Computed values

Ga3Te2Se in C2/m, two-dimensional (2D) nanosheet, 2 layers
functional: HSE06@PBE
calculated minimum direct band gap: 1.902 eV
measured: Ga3Te2Se (alloy, C2/m): band gap = 1.78 eV (nanostructure, room-temperature photoluminescence)

Al4P3As in R3m, (11-20) surface, 3.9 Å film
functional: PBE+D3
electron affinity χ: 3.92 eV

ilmenite-type nickel titanate(0001) slab, 4.6 Å film
functional: PBEsol+U
calculated band gap: 1.05 eV

HfSi3O8 in C2
functional: PBE+rVV10L
calculated largest gap near E_F: 5.010 eV
calculated gap between the highest occupied and lowest unoccupied levels: 5.010 eV

PdCd3(111) slab in Pm-3m, 9.6 Å film
functional: DFT-PBEsol
average nearest-neighbour interatomic distance: 2.829 angstrom
geometric slab thickness excluding atomic radii: 7.598 angstrom
smallest interatomic separation: 2.771 angstrom

anti-CdI2-type dititanium oxide in P-3m1
functional: DFT-PBE
cell volume per atom: 12.3 A^3/atom

ZnAl2O4 in Cmcm, In substituting for Zn, 1 in 6
functional: MACE-MPA-0 (machine-learned potential)
energy of substitution: 0.73 eV

CaZn2AsBi in P3m1, neutral zinc vacancy (4-fold site), 30-atom cell
functional: DFT-PBE
average outward relaxation of the first-neighbor shell around the defect: -0.241 angstrom
greatest distance moved by any host atom: 0.377 angstrom